First-principles data

Within GGA-PBEsol, MgCdO2 (magnesium cadmium oxide) [#122] is found to have a B0 of 112 GPa.
FeCo4Mn [P6/mmm] (+2.4% uniaxial strain along [0001]) was studied in MEAM (force field), where its mean atomic volume equals 11.5 A^3/atom.
Mg2AsN3 [#36] was studied in BLYP, where its electron effective mass m* equals 0.29 m_e.
Pb4SSe3 [R-3m] was studied in rev-vdW-DF2, where its calculated energy gap equals 0.23 eV.
Within HSE, Mg2Zn3HgO6 (magnesium zinc mercury oxide) [#5] is found to have a mean atomic volume of 10.4 A^3/atom.
Within r²SCAN, GaInAlBAs4 [#6] is found to have a mean atomic volume of 21.6 A^3/atom.
Within GGA-PBEsol, Mo3WO12 (molybdenum tungsten oxide) [#1] (+3% biaxial strain in the (001) plane, other dimensions held) is found to have a frequency of the lowest Γ-point optical mode (negative values denote imaginary frequencies) of 49.93 cm^-1, an average high-frequency dielectric constant of 5.595 and a mean long-wavelength refractive index of 2.365.
Within GGA-PBEsol, intermetallic Co2NiPt2Cu [#139] is found to have a ΔEf of -0.07 eV/atom.
Within r²SCAN, intermetallic Sr2Rh3Al [#166] is found to have a mean atomic volume of 19.2 A^3/atom.
intermetallic V3Hg [#223] was studied in HISS, where its net magnetization equals 1.50 μB/atom.
Within r²SCAN, Sc4Ti2MgZnN2 [I4/mmm] is found to have a near-Fermi-level density of states (DOS, window half-width ≈ 0.4 eV) of 0.579 states/eV per atom and a highest Γ-point phonon frequency of the simulation cell of 541.3 cm^-1.
Within PET-OMat-S (machine-learned potential), FeN4 (iron nitride) [#2] is found to have a mean atomic volume of 7.4 A^3/atom.
Within PET-MAD-S 1.6 (machine-learned potential), RbCsH2I4 [#97] is found to have a Hill shear modulus of 5.38 GPa, an isotropic Young's modulus in the Voigt–Reuss–Hill (VRH) scheme of 13.50 GPa, an elastic stiffness constant C11 of 18.01 GPa, an elastic stiffness constant C12 of 8.22 GPa, an elastic stiffness constant C13 of 5.72 GPa and an elastic stiffness constant C33 of 11.06 GPa.
Within HSE12, delafossite AlAgO2 [#166] (at 1.5 GPa) is found to have a mean atomic volume of 10.9 A^3/atom. When AlAgO2 (P63/mmc) at ambient pressure is measured, the volume is 11.09 Å³/atom (diffraction).
Within GGA-PBEsol, CsLiSe [P-6m2] is found to have an electron effective mass m* of 0.29 m_e.
Within rVV10, CdPSeO2 [C2/m] is found to have a frequency of the lowest Γ-point optical mode (negative values denote imaginary frequencies) of 24.91 cm^-1.
TaWMo4 [Cmmm] was studied in PBEsol+DMFT, where its calculated energy gap equals 0.00 eV.
Within optB88-vdW, La2CdSi (lanthanum cadmium silicide) [#47] is found to have a near-Fermi-level density of states (DOS, window half-width ≈ 0.2 eV) of 0.787 states/eV per atom.
MoB3 (molybdenum boride) [#166] (+2.4% biaxial strain in the (0001) plane) was studied in CHGNet 0.3.0 (machine-learned potential) (remark: without LO-TO splitting), where its highest Γ-point phonon frequency equals 682 cm^-1.
Within PET-OMAD-S (machine-learned potential), TaSi5Mo2Ru4 [#139] is found to have a frequency of the lowest Γ-point optical mode (negative values denote imaginary frequencies) of 96.26 cm^-1.
Within evGW0@r2SCAN, SnCdAg2STe3 [#8] (-2% uniaxial strain along [010]) is found to have a calculated minimum vertical band gap of 0.528 eV.
Within LDA, Li2LaYTe4 [P2/m] is found to have a ΔEf of -1.33 eV/atom.
YbAgRuSi2 (ytterbium silver ruthenium silicide) [#22] was studied in optB88-vdW (remark: doubtful: it includes the strain energy of another functional's geometry), where its excess enthalpy over a mechanical mixture of I4/mmm YbRu2Si2 and I4/mmm YbAg2Si2 equals 123.8 meV/atom.
GeNi3Si2 [#99] was studied in r²SCAN, where its near-Fermi-level density of states (DOS, window half-width ≈ 0.2 eV) equals 0.545 states/eV per atom, its isotropically averaged Drude plasma energy equals 5.045 eV, its ωp (basal plane) equals 5.243 eV, its Drude plasma frequency for light polarized along c equals 4.624 eV, its direction-averaged ρλ equals 9.652 10⁻¹⁶ Ω m² and its in-plane ρ0 × λ (⊥ c) equals 8.838 10⁻¹⁶ Ω m².
NiCrF6 (nickel chromium fluoride) [#148] was studied in PBEsol+SOC (remark: not the ground state), where its net magnetization equals 0.50 μB/atom.
FeRh5 [P2/m] was studied in r²SCAN, where its near-Fermi-level density of states (DOS, window half-width ≈ 0.4 eV) equals 1.161 states/eV per atom, its spin polarisation in the vicinity of the Fermi level equals 18.90 %, its highest Γ-point phonon frequency of the simulation cell equals 255.9 cm^-1 and its maximum atom-resolved spin moment equals 3.357 μ_B.
Au4ZnGe2 (gold zinc germanide) [#123] (on the lattice of Rh4ZnGe2) was studied in HSE03+SOC, where its near-Fermi-level density of states (DOS, window half-width ≈ 0.2 eV) equals 0.236 states/eV per atom.
Ti2AgCu [P4mm] was studied in GGA-PBEsol, where its near-Fermi-level density of states (DOS, window half-width ≈ 0.2 eV) equals 0.580 states/eV per atom, its mean Fermi velocity ⟨vF⟩ equals 3.848 10⁵ m/s, its Hill shear modulus equals 61.74 GPa, its isotropic Young's modulus in the Voigt–Reuss–Hill (VRH) scheme equals 161.4 GPa, its elastic stiffness constant C11 equals 188.0 GPa and its elastic stiffness constant C12 equals 112.6 GPa.
CdAg2SiSSe3 [#8] was studied in r²SCAN, where its frequency of the lowest Γ-point optical mode (negative values denote imaginary frequencies) equals 29.67 cm^-1.
VAsP [#12] was studied in GGA-PBEsol, where its B0 equals 147 GPa.
Within GGA-PBEsol, Al2SiS [I-42d] (-1% uniaxial strain along [100]) is found to have a frequency of the lowest Γ-point optical mode (negative values denote imaginary frequencies) of 107.6 cm^-1, a mean κ_lat (T = 300 K) of 20.89 W/mK, a lattice thermal conductivity perpendicular to the c axis at 300 K of 21.44 W/mK, a κph ∥ c at 300 K of 19.79 W/mK and a mean phonon thermal conductivity κph at 300 K, excluding phonon-isotope scattering of 21.02 W/mK.
TiV2Cr [P4/mmm] was studied in r²SCAN, where its calculated energy gap equals 0.00 eV.